Computed values

Cu2Ga2SeS3 [C2] by PBEsol -> average volume per atom 19.0 A^3/atom
Cd2Mg3ZnTe6 [P1] by SevenNet-0 (machine-learned potential) -> average volume per atom 34.2 A^3/atom
SrB2C2 [I4/mcm] by PET-OMAD-S (machine-learned potential) -> average volume per atom 11.6 A^3/atom
Nb2W [I4/mmm, tetragonal] by PBEsol -> average volume per atom 16.8 A^3/atom
MgHg4Se4Te [I-4m2, tetragonal], +1.2% (001) biaxial strain by PET-OMat-S (machine-learned potential) -> average volume per atom 31.3 A^3/atom
Cu2CdGeSSe3 [Cm, monoclinic], external pressure of 3 GPa by PET-MAD-S 1.6 (machine-learned potential) -> average volume per atom 21.3 A^3/atom
EuGe2-type barium silicide, external pressure of 0.5 GPa by r2SCAN+D3(BJ) -> average volume per atom 25.0 A^3/atom; vs measured: BaSi2 (P-3m1) at ambient pressure: volume 25.20 Å³/atom (diffraction)
Mo2Ge [P-31m, trigonal] by PBEsol (remark: doubtful: it relaxed to a cell whose proportions differ from the given one's by over 8%) -> average volume per atom 18.1 A^3/atom
BeCd3Te4 [I-42m, tetragonal] by HSE06 -> average volume per atom 31.5 A^3/atom
Ba2Zn3 [P-3m1, trigonal] by PET-OMat-S (machine-learned potential) -> average volume per atom 34.5 A^3/atom
Mg3ZnS4 [R-3m, rhombohedral] by HISS+SOC -> average volume per atom 17.1 A^3/atom
Si4GeC3 [P-43m] by AM05 -> average volume per atom 12.6 A^3/atom